AgInO2 (space group P4mm) by PBE+D3(BJ) => average volume per atom 14.1 A^3/atom; vs experiment: AgInO2 (R-3m): volume 14.63 Å³/atom (diffraction)
TaNb3Bi4 (space group Pmm2), at 1.5 GPa by DFT (PBE) => lattice parameter a 3.830 Å, lattice parameter b 3.840 Å, length of lattice vector c 12.45 Å, calculated density 11.75 g/cc, average nearest-neighbor distance 2.873 Å, minimum distance from Ta to its nearest neighbors 2.873 Å